DFT results

crystal & symmetry & system & functional & remark & result & lab value \\
\hline
ordered Mg$_{0.2}$Cd$_{0.4}$Zn$_{0.4}$O & Imm2 & - & HISS & - & calculated lowest direct band-gap energy E$_{dir}$ 2.571 eV & - \\
Mg2Cd3S4Se & R3m & - & DFT-HSE06 & - & ΔH$_{f}$ -1.08 eV/atom & - \\
monoclinic Ga2S3 & Cc & +1.2% biaxial strain in the (001) plane & DFT-r2SCAN & - & V/N 22.4 Å3/atom & unstrained Ga2S3 (Cc): volume = 21.34 Å³/atom (294 K, diffraction) \\
Ta2PtPd & Amm2 & - & DFT-HSE06 & - & density of states N(E) averaged over approximately E$_{F}$ ± 0.2 eV 0.636 states/eV per atom; average band velocity magnitude at E$_{F}$ 3.675 10⁵ m/s & - \\
Sr2Ag & I4/mcm & - & DFT-HSE06 & without LO-TO splitting & highest phonon wavenumber at q = 0 (without LO–TO splitting) 114 1/cm & - \\
Ti4Fe & I4/m & +1.6% biaxial strain in the (001) plane & DFT-HSE06 & - & lowest zone-centre optic mode frequency (negative when imaginary) -48.71 1/cm & - \\
ordered Rb$_{0.5}$K$_{0.5}$TlAu$_{2}$Te$_{2}$ & C2/m & - & optB88-vdW & doubtful: it includes the strain energy of another functional's geometry & ΔH$_{f}$ -0.43 eV/atom & - \\
Pb1 Pd5 & C2/m & - & DFT-HSE06 & - & lowest zone-centre optic mode frequency (negative when imaginary) 77.43 1/cm & - \\
Bi2 Ca1 Cs2 Mg1 & P$\bar{4}$m2 & - & DFT-r2SCAN & - & m$_{h}$* (harmonic average over directions) 0.730 m₀ & - \\
ferroelectric lithium metatantalate & R3c & at 15 GPa & DFT-r2SCAN & - & volume change -8.819 % & - \\
Be1 O4 Zn3 & P$\bar{4}$m2 & - & DFT-PBEsol & - & lowest zone-centre optic mode frequency (negative when imaginary) 94.25 1/cm & - \\
Al1 B1 N2 & Cm & -0.75% biaxial strain in the (001) plane & r2SCAN+rVV10 & - & E$_{strain}$ 1.955 meV per atom; average in-plane stress (tensile positive) -4.313 GPa & - \\